compound, space group, case, functional, result, lab value
Cd₃Mg₃SSe₅, "P3m1, No. 156", -, PET-OMAD-S (machine-learned potential), E_form -0.90 eV/atom, -
AuAlPI, "R3m, No. 160", keeping the AuAlPBr lattice, PBE+D3(BJ), average nearest-neighbor distance 2.577 Å; mean I-site bond distance (CN = 3) 2.933 Å, -
AgCrS2, R3m, -, revPBE, calculated Eg 0.70 eV, -
Fe₂PtCo intermetallic, "Pmmm, No. 47", -, DFT (PBEsol), magnetic moment 1.85 μ_B/atom, -
AlCu intermetallic, "P6̄m2, No. 187", +1.6% biaxial strain parallel to (0001), DFT (LDA), cell parameter a 2.775 Å; unit-cell edge length c 3.944 Å; density ρ 5.715 g/cm3; average nearest-neighbor distance 2.541 Å; minimum first-shell distance around Al 2.541 Å; maximum distance from Al to its first-shell neighbors 2.775 Å, unstrained AlCu (body-centered orthorhombic): density = 5.13 g/cm³
Pb3Hg2Te5, C2/m, +1.2% biaxial strain in the (100) plane, MACE-MPA-0 (machine-learned potential), mean atomic volume 33.7 Å³ per atom, -
rocksalt rubidium iodide, -, -, revPBE, mean atomic volume 57.3 Å³ per atom, volume = 49.21 Å³/atom (diffraction)
nickel phosphorus trisulfide, "C2/m, No. 12", +1.5% biaxial strain parallel to (001), LDA+U, magnetic moment 0.00 μ_B/atom, -
Ga₄N₃As, "Pmm2, No. 25", -, PBEsol+D3, electronic DOS in a window of about ±0.2 eV centered on the Fermi energy 0.087 states/eV per atom, -
CoNi₃GeSi₃, "Pm, No. 6", +1.2% biaxial strain parallel to (001), DFT (LDA), mean atomic volume 11.9 Å³ per atom, -
PX-phase lead titanate, -, +2.25% biaxial strain parallel to (001), PBE+U, mean atomic volume 16.1 Å³ per atom, "unstrained PbTiO3 (I4/m): volume = 14.65 Å³/atom (293 K, diffraction)"
Rb6TlAlO6, Cm, -, SevenNet-l3i5 (machine-learned potential), B0 32 GPa, -